Computed values

[GGA-PBEsol] TiTaWC3 (I4mm): volume per atom = 10.4 Å³ per atom
[PET-MAD-S 1.6 (machine-learned potential)] In2AlNAs2 (I-4m2): shear modulus (VRH average) = 36.52 GPa, E_Hill = 94.97 GPa, C11 = 141.8 GPa, C12 = 35.37 GPa, C13 = 62.19 GPa, C33 = 110.3 GPa
[r²SCAN] rutile RuO2, +1% uniaxial strain parallel to [001]: N(E) within ~0.2 eV of E_F = 0.473 states/eV per atom, orientationally averaged unscreened plasma frequency = 3.355 eV, ω_p (basal plane) = 3.427 eV, bare c-axis plasma frequency ω_p,c = 3.205 eV, ⟨ρλ⟩ (orientational average) = 14.95 10⁻¹⁶ Ω m², ρλ figure of merit for basal-plane transport = 14.32 10⁻¹⁶ Ω m² [experimental value: unstrained RuO2 (P42/mnm): plasma energy 5.22 eV (Drude term of Drude-Lorentz fit, bulk), plasma energy 3.16 eV (in the basal plane, reflectivity)]
[GGA-PBEsol] Nb4Fe3RuSb4 (P-43m, #215): heat of formation = -0.40 eV/atom
[GGA-PBEsol] Ga2AlP3 (I-4m2, #119): calculated energy gap = 1.48 eV
[r²SCAN] CdSnS2 (P-4m2, #115), using the CdZnS2 cell parameters: calculated energy gap = 0.00 eV
[r2SCAN+D3(BJ)] CsK3H4 (Pm-3m): m_e* = 0.53 m_0
[LAK] ZnTe (F-43m, #216): volume per atom = 30.0 Å³ per atom [experimental value: volume 28.22 Å³/atom (diffraction)]
[PBE0@PBE] Cs2NaBiCl6 (Fm-3m): calculated energy gap = 5.39 eV [experimental value: optical gap 3.42 eV (UV-vis absorption)]
[GGA-PBEsol] pyrite-type NiAs2 (Pa-3) (remark: without LO-TO splitting): ω_max(Γ) = 279 1/cm
[BLYP] Nb3V (Fm-3m, #225): N(E) within ~0.4 eV of E_F = 1.552 states/eV per atom, alloy formation energy referenced to the Im-3m phases of vanadium and niobium = 46.88 meV/atom
[optB88-vdW] HfSiC2 (P3m1), +1.6% biaxial strain in the (0001) plane: calculated lowest direct bandgap = 1.677 eV